formula & symmetry & system & functional & result & measured \\
\hline
TiV₄Nb & F4̄3m & - & OFR2 & cell volume per atom 14.7 Å³/atom & - \\
ScPd & Cmmm & - & DFT (LDA) & cell volume per atom 16.8 Å³/atom & ScPd (Pm-3m): volume = 17.69 Å³/atom (diffraction) \\
Sn₃Si₂GeN₈ & Cm & - & DFT (r2SCAN) & minimum distance from Ge to its nearest neighbors 1.924 Å; longest Ge–X distance (X = first-shell neighbor) 2.134 Å & - \\
Ba2ZnO3 & Immm & +2% uniaxial strain along [100], other dimensions held & GW (G0W0 from HSE06) & calculated band gap E_g 2.31 eV & - \\